First-principles data

Compound, Space group, Case, Method, Remark, Vacuum work function [eV], expt.
trigonal CoNi2O3, P-3m1, "(10-10) surface plane, 5.0 Å slab", PBEsol, -, 5.8, -
monoclinic CoPtSi2, P21, "(0 0 1) surface plane, 4.8 Å slab", PBEsol, -, 5.0, -
trigonal ReSSe, P-3m1, "two-dimensional structure, 4L", PBEsol, -, 4.2, -
B1 lanthanum arsenide, -, "(0 0 1) surface plane, 6.2 Å slab", PBE+SOC, -, 3.5, -
Co2C, Pnnm, "(001) surface, 7.1 Å film", PBE, -, 5.1, -
rock-salt HfC, Fm-3m, "(110) surface, 13.0 Å film", PBEsol, -, 3.7, HfC (Fm-3m): work function 3.47 eV (298 K)
cubic nickel disilicide, Fm-3m, "(1 1 1) surface plane, 15.6 Å slab", PBE, -, 4.6, NiSi2 (Fm-3m): work function 5.03 eV
tetragonal LaFeSi, P4/nmm, "(1 0 0) surface plane, 12.1 Å slab", PBE, doubtful, 2.8, LaFeSi (P4/nmm): work function 3.2 eV (powder)
hexagonal manganese antimonide, P63/mmc, "(11-20) surface plane, 8.0 Å slab", r2SCAN, -, 4.4, -
orthorhombic ordered NiGe0.5Si0.5, Pmn21, "(0 1 0) surface plane, 10.5 Å slab", LDA, -, 4.7, -
TiTaC2, R-3m, "(10-10) surface, 4.5 Å film", PBE, -, 4.4, -
NbWSe4, Pmn21, "sheet, 1 layer", LDA, -, 5.9, -
Zr3Ga2, P4/mbm, "(100) surface, 7.3 Å film", r2SCAN, -, 3.8, -
orthorhombic Pt2InAs, Pmn21, "(1 0 0) surface plane, 5.6 Å slab", PBEsol, -, 4.8, -
AuIn2, -, "(110) slab, thickness: approx. 9 Å", PBEsol, -, 4.3, -
manganese ditelluride, -, "(001) slab, ~8 Å thick, outermost Mn replaced by Ti", r2SCAN, -, 5.0, -
TiPtSi2, -, "(010) film, about 11 Å thick (on the ordered crystal's own axes), with Ge for the outermost Si", PBE, -, 3.9, -
triclinic Fe3Al2Si3, P-1, "(1 0 0) surface plane, 8.4 Å slab", PBEsol, -, 4.5, -
HfSn2, -, "(0001) film, about 13 Å thick, with Ga for the outermost Sn", PBEsol, -, 3.6, -
tetragonal NiCuAl2, P4/mmm, "(1 1 0) surface plane, 6.2 Å slab", PBE, -, 4.7, -
trigonal TiPd2Te4Se2, P3m1, "two-dimensional structure, 2L", LDA, doubtful, 5.6, -
titanium, -, "(10-10) slab, ~13 Å thick, outermost Ti replaced by Co", PBEsol, -, 4.4, -
L10 NiFe, P4/mmm, "(110) surface, 5.3 Å film", PBE, -, 4.6, -
cubic Au3Cu, Pm-3m, "(1 1 1) surface plane, 9.2 Å slab", PBEsol, doubtful, 5.2, -
hcp Hf, P63/mmc, "(10-10) surface, 16.4 Å film", r2SCAN, -, 3.9, "Hf (P63/mmc): work function 3.53 eV (Richardson plot, bulk metal, thermionic emission)"
trigonal NiCdSn2, P-3m1, "(10-10) surface plane, 3.7 Å slab", vdW-DF2, -, 4.3, -
HgSiCSe, -, "neutral Si-on-Se antisite in a sheet, under +1.5% of biaxial strain in its plane, 36-atom cell", revPBE+D3(BJ), doubtful, 4.2, -
monoclinic CoNi2Al3, P21/m, "(0 1 0) surface plane, 6.0 Å slab", PBEsol, -, 4.9, -
monoclinic Ni3Sn2Bi2, C2/m, "(0 0 1) surface plane, 15.7 Å slab", PBEsol, -, 4.2, -
monoclinic nickel phosphorus trisulfide, C2/m, "two-dimensional structure, 2L", PBE+D3(BJ), not the ground state; doubtful, 5.2, -
cubic platinum, Fm-3m, "(0 0 1) surface plane, 5.9 Å slab", PBE, -, 5.5, Pt (Fm-3m): work function 5.3 eV (in vacuum)
rhombohedral TaNbFe4Al2, R-3m, "(11-20) surface plane, 8.4 Å slab", PBEsol, doubtful, 4.6, -